Computed values

Within PET-MAD-S 1.6 (machine-learned potential), ordered PbSi1.5Ge2.5 (R3m) is found to have a shear modulus (Hill average) of 29.52 GPa, a Young's modulus (Hill average) of 75.92 GPa, an elastic constant C11 of 101.3 GPa, an elastic constant C12 of 35.50 GPa, an elastic constant C13 of 36.43 GPa and an elastic constant C33 of 112.7 GPa.
Within rVV10, GeTe (Pnma) is found to have a shear modulus (Hill average) of 22.51 GPa, a Young's modulus (Hill average) of 53.12 GPa and a Poisson's ratio (Hill average) of 0.180. Experiment gives GeTe (R3m) a shear modulus of 20 GPa (resonant ultrasound spectroscopy at room temperature) and a Poisson's ratio of 0.27 (resonant ultrasound spectroscopy at room temperature). Experiment gives GeTe (rhombohedral, R3m) a Young's modulus of 58.5 GPa (ceramic, 300 K, derived from ultrasonic sound velocities).
CdHg3Se2Te2 (Pm) was studied in Stillinger-Weber (force field), where its shear modulus (Hill average) equals 18.13 GPa and its Young's modulus (Hill average) equals 48.16 GPa.
ordered Sc0.5In0.5N (C2) was studied in SevenNet-0 (machine-learned potential), where its shear modulus (Hill average) equals 83.70 GPa, its Young's modulus (Hill average) equals 216.2 GPa, its highest zone-centre vibration of the computed cell equals 557.3 cm⁻¹ and its energy relative to the C2/m order equals 1.325 meV/atom.